Computed values

| Crystal | Symmetry | Case | Method | Remark | Result | experiment |
|---|---|---|---|---|---|---|
| TaNb14Mo | No. 123 | v(Nb) (q = 0) (site 4 of 5), 32-atom host supercell | r2SCAN meta-GGA | - | mean outward shift of the defect site's first shell of neighbours -0.136 Å; largest shift of a host atom 0.136 Å | - |
| Ba5SeS3Te | No. 44 | - | MACE-MPA-0 (machine-learned potential) | - | shear modulus (Hill average) 23.16 GPa; Young's modulus (Hill average) 58.22 GPa; highest zone-centre vibration of the computed cell 212.3 cm⁻¹; energy of mixing from Ba5Se4Te and Ba5S4Te in the Immm structure 5.729 meV/atom; Poisson's ratio (Hill average) 0.257; longitudinal speed of sound in a polycrystal 3.965 km/s | - |
| Ca6Mg2O | No. 225 | P(O), 1/4 substitution | MACE-MPA-0 (machine-learned potential) | - | substitution energy 3.26 eV | - |
| CaCu2O3 | Pmmn | Li substituting for Ca, 1 in 8 | DFT (PBEsol) | - | substitution energy 2.78 eV | - |
| TiWSi | Pnma | - | vdW-DF-cx | doubtful: it includes the strain energy of another functional's geometry | formation energy -0.56 eV/atom | - |
| SrCaCoMoO6 | No. 82 | - | DFT (PBEsol) | doubtful: the cell and its end members may not have kept one structure | energy of mixing from Sr2CoMoO6 and Ca2CoMoO6 in the I4/m structure 3.864 meV/atom | - |
| SnGe11 | No. 146 | - | PBEsol+D3 | - | density of states within about 0.4 eV of the Fermi level 0.085 states/eV per atom | - |
| La6As2SbP3 | C2/m | - | DFT (PBEsol) | - | formation energy -1.48 eV/atom | - |
| FrK2As | Fm-3m | (110) surface, 8.8 Å film | DFT (PBEsol) | - | surface energy 0.28 J/m2 | - |
| B1 ScN | - | - | r²SCAN+D3(BJ) | - | calculated widest gap near the Fermi level 0.307 eV; calculated gap between filled and empty levels 0.307 eV | band gap 0.9 eV |
| (001) FePt2 surface | No. 139 | slab thickness = 5.7 Å | r2SCAN meta-GGA | - | calculated band gap 0.00 eV | - |
| Mg3Pd4Al | I4/mmm | neutral Al-on-Pd antisite, 32-atom cell | mBEEF | - | density of states within about 0.4 eV of the Fermi level 0.346 states/eV per atom | - |
| EuAl2Ge2 | No. 164 | - | HSE06 hybrid DFT | - | magnetic moment 1.40 μB/atom | saturation moment per atom 1.4 μB (trigonal CaAl2Si2-type, single crystal, 2 K, isothermal magnetization) |
| Ti3V2C5 | - | (010)-oriented film, roughly 8 Å in thickness, outermost Ti sites occupied by Cr | HSE06 hybrid DFT | doubtful | work function 4.48 eV | - |
| CrRu5Al4 | No. 123 | - | AM05 | - | calculated band gap 0.00 eV | - |
| (11-20) NaLi2LaP2 surface | No. 164 | slab thickness = 10.7 Å | MS0 | - | calculated smallest direct gap 1.529 eV | - |